Simulation summary

## Cu1 F8 Ta1 (space group Cmcm)
r2SCAN+rVV10 results
remark: the magnetic order is undecided
maximum local magnetic moment: 1.21 μ_B
saturation magnetization: 0.17 T
energy change from FM to the most stable non-FM ordering: 0.0 meV per magnetic atom

## B2 Co1 O6 Y1 (space group P2/c)
r2SCAN+U results
maximum local magnetic moment: 3.03 μ_B
energy change from FM to the most stable non-FM ordering: -23.4 meV per magnetic atom

## Cr1 O6 Sb1 Y1 (space group P-31c)
r2SCAN+U results
maximum local magnetic moment: 1.74 μ_B
saturation magnetization: 0.21 T
energy change from FM to the most stable non-FM ordering: 1 meV per magnetic atom

## Ni9 Sn1 (space group P4/mmm)
DFT-r2SCAN results
remark: the magnetic order is undecided
maximum local magnetic moment: 0.87 μ_B
saturation magnetization: 0.50 T
magnitude of the spin polarization at the Fermi level: 62 %
energy change from FM to the most stable non-FM ordering: 0.0 meV per magnetic atom

## ThNi5 (space group P6/mmm)
DFT-r2SCAN results
maximum local magnetic moment: 0.40 μ_B
saturation magnetization: 0.19 T
magnitude of the spin polarization at the Fermi level: 49 %
energy change from FM to the most stable non-FM ordering: 16 meV per magnetic atom

## Cu2HfO4 (space group P2/c)
DFT-r2SCAN results
maximum local magnetic moment: 0.69 μ_B
saturation magnetization: 0.00 T
energy change from FM to the most stable non-FM ordering: -5 meV per magnetic atom

## Hf1 La1 Mn1 O5 (space group P2₁)
r2SCAN+U results
maximum local magnetic moment: 3.35 μ_B
saturation magnetization: 0.00 T
energy change from FM to the most stable non-FM ordering: -2 meV per magnetic atom

## C1 Sr1 Ti1 (space group C2/m)
DFT-r2SCAN results
remark: the magnetic order is undecided
maximum local magnetic moment: 0.10 μ_B
saturation magnetization: 0.04 T
magnitude of the spin polarization at the Fermi level: 5 %

## Co1 F7 Mo1 (space group Imma)
r2SCAN+U+rVV10 results
maximum local magnetic moment: 2.58 μ_B
saturation magnetization: 0.00 T
energy change from FM to the most stable non-FM ordering: -10 meV per magnetic atom

## Co6B (space group Pmmn)
DFT-r2SCAN results
remark: the magnetic order is undecided
maximum local magnetic moment: 2.09 μ_B
saturation magnetization: 1.68 T
magnitude of the spin polarization at the Fermi level: 60 %
energy change from FM to the most stable non-FM ordering: 0.0 meV per magnetic atom

## As1 Ga1 Pa2 (space group Cmcm)
DFT-r2SCAN results
remark: the magnetic order is undecided
maximum local magnetic moment: 0.26 μ_B
saturation magnetization: 0.00 T
magnitude of the spin polarization at the Fermi level: 0.00 %
energy change from FM to the most stable non-FM ordering: -1 meV per magnetic atom

## Cu3 Fe1 Ga2 O9 Rh2 (space group P-6m2)
r2SCAN+U+rVV10 results
remark: the magnetic order is undecided
maximum local magnetic moment: 3.57 μ_B
saturation magnetization: 0.00 T

## Cu1 O4 Sc2 (space group C2/c)
DFT-r2SCAN results
maximum local magnetic moment: 0.62 μ_B
saturation magnetization: 0.00 T
energy change from FM to the most stable non-FM ordering: -4 meV per magnetic atom

## Cs3PrN2 (space group C2/m)
DFT-r2SCAN results
remark: 4f moments left out
maximum local magnetic moment: 0.15 μ_B
saturation magnetization: 0.00 T
magnitude of the spin polarization at the Fermi level: 0.00 %

## Ni1 O1 (space group Cmcm)
r2SCAN+U results
maximum local magnetic moment: 1.64 μ_B
saturation magnetization: 0.00 T
energy change from FM to the most stable non-FM ordering: -74.5 meV per magnetic atom
expt.: Ni1 O1 (rock salt, Fm-3m): ordered moment 2 μB (for Ni)

## Mn2 Mo1 O6 (space group P-1)
DFT-HSE06 results
maximum local magnetic moment: 3.26 μ_B
saturation magnetization: 0.00 T
energy change from FM to the most stable non-FM ordering: -52 meV per magnetic atom

## B2 Y3 (space group Cmmm)
DFT-r2SCAN results
remark: the magnetic order is undecided
maximum local magnetic moment: 0.11 μ_B
saturation magnetization: 0.08 T
magnitude of the spin polarization at the Fermi level: 4 %
energy change from FM to the most stable non-FM ordering: 2 meV per magnetic atom

## Cr2VO5 (space group Cm)
r2SCAN+U results
remark: the magnetic order is undecided
maximum local magnetic moment: 2.37 μ_B
saturation magnetization: 0.13 T
energy change from FM to the most stable non-FM ordering: -9 meV per magnetic atom

## L12-ordered CrPt₃
DFT-r2SCAN results
remark: the magnetic order is undecided
maximum local magnetic moment: 3.14 μ_B
saturation magnetization: 0.00 T
magnitude of the spin polarization at the Fermi level: 0.00 %
energy change from FM to the most stable non-FM ordering: -3 meV per magnetic atom
expt.: ordered moment 2.88 μB (for Cr, polarized neutron diffraction), saturation moment per atom 0.545 μB (Cu3Au type, 0 K, ordered state)

## In1 O4 Os1 (space group P2₁/c)
DFT-r2SCAN results
maximum local magnetic moment: 1.20 μ_B
saturation magnetization: 0.00 T
energy change from FM to the most stable non-FM ordering: -182 meV per magnetic atom

## Be1 Mn1 (space group Pm-3m)
DFT-r2SCAN results
maximum local magnetic moment: 2.79 μ_B
saturation magnetization: 1.59 T
magnitude of the spin polarization at the Fermi level: 53 %
energy change from FM to the most stable non-FM ordering: 52.7 meV per magnetic atom

## Mn5 Nb2 Ti3 (space group R-3m)
DFT-r2SCAN results
remark: the magnetic order is undecided
maximum local magnetic moment: 2.81 μ_B
saturation magnetization: 0.16 T
magnitude of the spin polarization at the Fermi level: 4 %

## Au2 Pd1 V2 (space group C2/m)
DFT-r2SCAN results
maximum local magnetic moment: 1.95 μ_B
saturation magnetization: 0.00 T
magnitude of the spin polarization at the Fermi level: 0.00 %
energy change from FM to the most stable non-FM ordering: -174 meV per magnetic atom

## antipovite (Cu₅O₂(PO₄)₂)
DFT-HSE06 results
maximum local magnetic moment: 0.76 μ_B
saturation magnetization: 0.00 T
energy change from FM to the most stable non-FM ordering: -7 meV per magnetic atom

## Fe1 Ni6 O7 (space group P6₃/mmc)
r2SCAN+U results
maximum local magnetic moment: 3.46 μ_B
saturation magnetization: 0.00 T
energy change from FM to the most stable non-FM ordering: -101 meV per magnetic atom

## Fe3Co (space group P4/mmm)
DFT-r2SCAN results
maximum local magnetic moment: 2.87 μ_B
saturation magnetization: 2.48 T
magnitude of the spin polarization at the Fermi level: 18 %
energy change from FM to the most stable non-FM ordering: 220 meV per magnetic atom
expt.: Fe3Co (phase not stated): saturation magnetisation 2.504 T (298 K)

## Hf1 O7 Ru1 Ta1 (space group P2/c)
r2SCAN+rVV10 results
maximum local magnetic moment: 1.08 μ_B
saturation magnetization: 0.00 T
energy change from FM to the most stable non-FM ordering: -171 meV per magnetic atom

## Ge1 Nb1 O1 (space group P-42₁m)
DFT-r2SCAN results
remark: the magnetic order is undecided
maximum local magnetic moment: 0.14 μ_B
saturation magnetization: 0.02 T
magnitude of the spin polarization at the Fermi level: 26 %
energy change from FM to the most stable non-FM ordering: 2 meV per magnetic atom

## Mg1 Sc4 Si2 (space group Pbcm)
DFT-r2SCAN results
remark: the magnetic order is undecided
maximum local magnetic moment: 0.22 μ_B
saturation magnetization: 0.00 T
magnitude of the spin polarization at the Fermi level: 0.00 %
energy change from FM to the most stable non-FM ordering: -1 meV per magnetic atom

## Au1 Cr1 Sn1 Te5 (space group Cmmm)
r2SCAN+rVV10 results
maximum local magnetic moment: 3.71 μ_B
saturation magnetization: 0.00 T
magnitude of the spin polarization at the Fermi level: 0.00 %
energy change from FM to the most stable non-FM ordering: -12 meV per magnetic atom

## Mn2FeB2 (space group P4/mbm)
DFT-r2SCAN results
maximum local magnetic moment: 2.38 μ_B
saturation magnetization: 1.71 T
magnitude of the spin polarization at the Fermi level: 42 %
energy change from FM to the most stable non-FM ordering: 47 meV per magnetic atom

## Cr1 O4 Ru1 (space group Cmmm)
r2SCANh results
maximum local magnetic moment: 2.17 μ_B
saturation magnetization: 0.00 T
energy change from FM to the most stable non-FM ordering: -170 meV per magnetic atom